DFT results

In2BaO4 (Fd-3m, #227) | r2SCAN+rVV10 | K_0 125 GPa
Ni8MnY3 (R-3m, #166), double counting: fixed, kelvin: 600 | PBEsol+DMFT at 600 K with a fixed double counting, paramagnetic | theoretical paramagnetic-phase band gap from dynamical mean-field theory 0.0 eV | largest long-lived local moment along one axis in paramagnetic DMFT 3.2 μB | largest equal-time local moment along one axis in DMFT 3.40 μB
CsMgInBi2 (I-4m2) | r2SCAN+rVV10 | shear modulus 14.2 GPa | Young's modulus (Y) 35.4 GPa
Al2RuLi (Fm-3m, #225) | PBE | density ρ 4.91 g/cm^3 | energy relative to competing phases 13 meV atom⁻¹ | cohesive energy E_c 4.29 eV per atom | D(E_F) 0.39 per eV per atom
ZrBr (P-6m2, #187) | r2SCAN+rVV10 | volume 25 Å^3/atom [experimental value: ZrBr (R-3m): volume = 24.86 Å³/atom (diffraction)]
CaPt3B (P4mm) | r2SCAN | volume 16 Å^3/atom
Co3Mn3Ge2S (P-62m, #189) | PBE | volume 12 Å^3/atom
AlSr3Na3P4 (P63mc, #186) | r2SCAN+rVV10 | net magnetic moment μ 0.0 μB/atom